Simulation summary

Bi1 O3 Ti1 in No. 160; DFT (PBEsol); electronic DOS in a window of about ±0.2 eV centered on the Fermi energy: 0.652 states/eV per atom
Cd3 Ta1 in No. 221, under biaxial strain of +0.5% in the (001) plane; PET-OMat-S (machine-learned potential); E_strained − E_unstrained: 0.404 meV atom⁻¹; average in-plane stress (σxx + σyy)/2 (tensile > 0): 0.618 GPa
orthorhombic platinum monogermanide; DFT-LDA; electronic DOS in a window of about ±0.2 eV centered on the Fermi energy: 0.252 states/eV per atom
zinc metasilicate in No. 160; SevenNet-l3i5+D3(BJ) (machine-learned potential); E_f: -1.67 eV per atom; vs experiment: ZnSiO3 (phase not stated): formation enthalpy -1260 kJ/mol (298 K)
Hg1 Pb1 Se2 in No. 156; HSE06@PBE; calculated VBM–CBM gap: 0.98 eV
rock-salt CrN in Fm-3m; WC (remark: not the ground state); net spin moment: 0.92 μ_B/atom
Mo1 Si5 Ti1 W2 in No. 8; PET-MAD-S 1.6 (machine-learned potential); polycrystalline shear modulus in the Voigt-Reuss-Hill approximation: 126.0 GPa; Young's modulus E in the Hill approximation: 312.0 GPa; Poisson's ratio νH in the Hill approximation: 0.239; longitudinal sound velocity vl (polycrystalline): 6.502 km s⁻¹; vt (polycrystal): 3.810 km s⁻¹; θD^el: 523.5 K
Ni1 Pd1 Pt2 Si4 in No. 6; MACE-MPA-0 (machine-learned potential); lowest Γ-point phonon frequency excluding acoustic modes (imaginary reported as negative): 56.21 cm⁻¹
O6 Pb2 Sn1 Ti1 in No. 225, external pressure of 3 GPa; r2SCAN meta-GGA; atomic volume: 12.6 Å³ per atom
As2 Ge1 K2 in No. 72; HSE06@PBE; calculated VBM–CBM gap: 1.53 eV
Au2 Ge1 Na2 Pb1 in No. 8, under biaxial strain of +4.5% in the (001) plane; r2SCAN meta-GGA; electronic DOS in a window of about ±0.2 eV centered on the Fermi energy: 0.268 states/eV per atom
InGa4AlSb6 in P3m1; PET-MAD-S 1.6 (machine-learned potential); lowest Γ-point phonon frequency excluding acoustic modes (imaginary reported as negative): 26.03 cm⁻¹
Nb2Se3 in P21/m, +2.4% uniaxial strain along [100]; GFN1-xTB (tight binding); electronic DOS in a window of about ±0.2 eV centered on the Fermi energy: 0.948 states/eV per atom; E_strained − E_unstrained: 3.068 meV atom⁻¹; uniaxial stress (tension positive): 2.075 GPa
Cd1 K4 P2 in No. 166; DFT-LDA; lowest Γ-point phonon frequency excluding acoustic modes (imaginary reported as negative): 52.17 cm⁻¹
W5Mo2 in Fmmm, +2.25% biaxial strain in the (100) plane; EAM (force field); E_strained − E_unstrained: 26.52 meV atom⁻¹; average in-plane stress (σxx + σyy)/2 (tensile > 0): 11.59 GPa
Hf1 O6 Sn1 Sr2 in No. 87, -2% uniaxial deformation along [110]; vdW-DF (remark: doubtful); hole effective mass mh* harmonically averaged over directions: 2.101 m_e
TaNbN2 in P3m1; MACE-MPA-0 (machine-learned potential); atomic volume: 12.8 Å³ per atom
N2 O1 Ti2 in No. 9, under biaxial strain of -1.2% in the (001) plane; PET-OMat-S (machine-learned potential); atomic volume: 10.5 Å³ per atom
HfZrO4 in Pmmn, -2% biaxial strain in the (001) plane; GLLB-SC; electron effective mass: 1.22 m_e
strontium disilicide in No. 164; DFT (PBEsol); θD^el: 369.3 K; vs experiment: SrSi2 (P4332): Debye temperature 380 K (polycrystal, from elastic constants, quoted from Hashimoto et al.)
Sb1 Sc1 Se2 Te1 in No. 160; PBE+D3(BJ) (remark: without LO-TO splitting); highest optical phonon frequency at Γ: 253 cm⁻¹
α-lead difluoride in No. 62, under biaxial strain of +1.2% in the (001) plane; DFT (PBEsol); electron effective mass: 0.85 m_e
ordered Hf0.5Zr0.5S2 in No. 11; HSE06@PBE; calculated Eg^dir: 1.944 eV
MoPt2-type VPt2 in Immm; SCAN (remark: doubtful: it includes the strain energy of another functional's geometry); E_f: -0.72 eV per atom; vs experiment: formation enthalpy -111.6 kJ/mol, or -0.3856 eV/atom (direct synthesis calorimetry at 1473 K)